Simulation summary

Crystal  Symmetry  Method  Result  experiment
SbSI (antimony sulfoiodide)  Pnma  DFT-HSE06  calculated minimum direct energy gap 2.47 eV  smallest direct gap 1.88 eV (paraelectric, along c, 298 K, E parallel to c, absorption edge)
K2PtAs2  Cmcm  DFT-HSE06  calculated minimum direct energy gap 0.86 eV  -
GaNbO4 (gallium niobate)  I41md  DFT-r2SCAN  calculated minimum direct energy gap 2.38 eV  -
CsLuTe2  R-3m  DFT-HSE06  calculated minimum direct energy gap 2.63 eV  -
orthorhombic gadolinium chromite  -  DFT-PBE  calculated minimum direct energy gap 1.47 eV  band gap 3.21 eV (powder, UV-Vis diffuse reflectance)
Li2SnBr6  R-3  DFT-HSE06  calculated minimum direct energy gap 3.17 eV  -
BaBeO2  I-42d  DFT-HSE06  calculated minimum direct energy gap 5.53 eV; density 5.92 g/cc  -
YFeO2  R-3m  r2SCAN+U  calculated minimum direct energy gap 0.64 eV  -
K4Ni3O7  C2  r2SCAN+U  calculated minimum direct energy gap 1.26 eV  -
Na3Ni2SbO6  C2/m  DFT-HSE06  calculated minimum direct energy gap 4.19 eV  -
HfRuTe  F-43m  DFT-HSE06  calculated minimum direct energy gap 0.75 eV  -
RbNaSe  P63/mmc  DFT-HSE06  calculated minimum direct energy gap 2.78 eV  -